DFT results

Within PET-MAD-S 1.6+D3(BJ) (machine-learned potential), Al₄N₃P (Pm) (remark: without LO-TO splitting) is found to have a highest Γ-point phonon frequency of 742 cm^-1.
CdZnSSe (Cm) was studied in r2SCAN, where its low-frequency dielectric constant equals 9.3.
the Ta-Ru-Pt-Co compound Ta₂Ru₂PtCo₃ (C2/m) was studied in PET-OMat-S (machine-learned potential), where its lowest optical phonon frequency at Γ (imaginary shown as negative) equals 67.28 cm^-1.
BaSrTe2O8 (R-3) was studied in r2SCAN, where its calculated density equals 4.940 g cm⁻³, its mean nearest-neighbour distance equals 1.974 Å, its length of lattice vector a equals 5.604 Å, its unit-cell edge length c equals 22.55 Å and its average of the 4 shortest interatomic distances from the Te site equals 1.822 Å.
Within PBEsol, Ge₂Nb₄GaSiSb₄ (I4̄2m) is found to have a theoretical energy band gap of 0.00 eV.
Within LDA, CdK₂GeSe₄ (I4̄) (remark: without LO-TO splitting) is found to have a highest Γ-point phonon frequency of 274 cm^-1.
As measured, HgS (F-43m) has an optical gap of 0.54 eV (film, absorption edge from transmission and reflection). β-HgS (F-43m) (+1% uniaxial strain along [001]) was studied in PBEsol, where its theoretical energy band gap equals 0.00 eV.
Zr5MoN6 (P-6m2) was studied in AM05, where its E_form equals -1.49 eV per atom.